Li (P63/mmc): calculated and measured properties

### Lattice constant a
| source | value | notes |
|---|---|---|
| PBE+D3(BJ) | 2.96 Å | calculated |
| lab | 3.111 Å | alpha, hcp (Mg type), below 72 K |

### Volume
| source | value | notes |
|---|---|---|
| vdW-DF-C09 | 20.32 Å³/atom | calculated |
| PBE+D3(BJ) | 18.32 Å³/atom | calculated |
| DFT (LDA) | 19.12 Å³/atom | calculated |
| lab | 21.34 Å³/atom | 78 K, diffraction |

### Lattice constant c
| source | value | notes |
|---|---|---|
| PBE+D3(BJ) | 4.827 Å | calculated |
| lab | 5.093 Å | 78 K, diffraction |